Computed values

GGA-PBEsol gives the magnesium titanium cobalt carbide MgTiCo6C2 in P4/mmm, #123 a volume of 10 Å3/atom. GGA-PBE predicts that NbSi4C3Ge2 in P3m1 has a volume of 14 Å3/atom. GGA-PBEsol gives half-Heusler BiPtY (-1.5% equibiaxial strain in (111)) a volume of 24 Å3/atom. GGA-PBEsol gives CGe3Si3 in Cm, #8 (uniaxial strain ε = -1% along [001]) a volume of 18 Å3/atom. GGA-PBEsol gives the potassium bismuth fluoride KBiF6 in P42/mcm, #132 a volume of 18 Å3/atom. In experiments on KBiF6 (P-4c2), the volume is 17.33 Å³/atom (diffraction). MACE-MPA-0 (machine-learned potential) predicts that MgAgAs-type AuLuSn (at a pressure of 2 GPa) has a volume of 24 Å3/atom. As measured, AuLuSn (F-43m) at ambient pressure has a volume of 23.58 Å³/atom (diffraction). PET-MAD-S 1.6 (machine-learned potential) predicts that Cd4Mg3SeTe6 in R3m has a volume of 34 Å3/atom. PBE+D3(BJ) predicts that the tin zinc selenide SnZnSe2 in P4mm, #99 (at a pressure of 2 GPa) has a volume of 23 Å3/atom.